First-principles data

[PBE] sphalerite-type cadmium telluride (remark: without LO-TO splitting): highest-frequency Γ mode without LO–TO splitting = 130 cm^-1 [experiment: highest zone-centre phonon 141 cm⁻¹ (Raman scattering)]
[LDA] Pb₂OS (space group #115) (remark: without LO-TO splitting): highest-frequency Γ mode without LO–TO splitting = 244 cm^-1
[PBE] zinc-blende BP (space group F-43m), +0.8% biaxial strain in the (001) plane (remark: without LO-TO splitting): highest-frequency Γ mode without LO–TO splitting = 790 cm^-1 [experiment: unstrained BP (zinc blende, F-43m): highest zone-centre phonon 794 cm⁻¹ (300 K, Raman scattering)]
[PBEsol] anti-NiAs-type niobium nitride, (0001) in-plane biaxial strain of +3%, no out-of-plane cell relaxation (remark: without LO-TO splitting): highest-frequency Γ mode without LO–TO splitting = 612 cm^-1